Computed values

Q: What does r2SCAN + SOC give for holes in monoclinic Mg3In2F8 (magnesium indium fluoride) (C2/m, #12)?
A: The thermoelectric power (TEP) at 900 K with doping of 1e+18 per cubic centimetre is 709 uV/K, the thermoelectric power (TEP) at 900 K with doping of 1e+19 per cubic centimetre is 511 uV/K, the thermoelectric power (TEP) at 900 K with doping of 1e+20 per cubic centimetre is 313 uV/K and the thermoelectric power (TEP) at 900 K with doping of 1e+21 per cubic centimetre is 125 uV/K.

Q: What does r2SCAN meta-GGA give for NaGeSbO5 (C2/c) (at 600 K)?
A: The lattice thermal conductivity κ_L is 2.0 W m⁻¹ K⁻¹, the lattice contribution to thermal conductivity in the isotopically pure limit is 2.0 W m⁻¹ K⁻¹, the phonon thermal conductivity κ_ph in grains of size 100 nm is 1.8 W m⁻¹ K⁻¹, the lattice thermal diffusivity (D_lat) is 0.66 mm²/s, the C_V per unit volume is 3.06 MJ/(m³ K) and the heat-capacity-weighted anharmonic phonon linewidth as a percentage of frequency is 7.7.

Task: estimate the r2SCAN meta-GGA result for brookite TiO2 (Pbca).
Answer: thermal pressure slope ∂P_th/∂T along a at 300 K 4.7 MPa/K, compressive thermal stress along b per unit temperature rise in a fixed cell at 300 K 3.6 MPa/K and thermal pressure coefficient along the c axis at 300 K 3.3 MPa/K

Experiment gives Li2SnSe3 (Cc) a volume of 25.08 Å³/atom (173 K, diffraction).
Q: What does r2SCAN+rVV10 give for monoclinic Li2SnSe3 (lithium tin selenide) (Cc, #9)?
A: The cell volume per atom is 25.2 Å^3/atom.